Y2Sc3Si4 (Pnma); DFT (LDA); volume 19.2 Å³/atom
Ag8Mn7HfF48 (P-1); r²SCAN+U; volume 13.0 Å³/atom
ZnPtO3 (R-3); DFT-r2SCAN; volume 10.8 Å³/atom
MgSnO3 (magnesium metastannate) (Ibca), no spin; DFT-HSE06; volume 11.4 Å³/atom
Cu2O (C2/m); r²SCAN+U; volume 12.9 Å³/atom; vs expt.: Cu2O (Pn-3m): volume 12.97 Å³/atom (diffraction)
SiNCl (Pca21); r²SCAN+rVV10; volume 17.3 Å³/atom
ScZn2 (P6/mmm); DFT-r2SCAN; volume 17.1 Å³/atom
Cd4(OH)S3Br (P21/m); HSE06+D3; volume 22.0 Å³/atom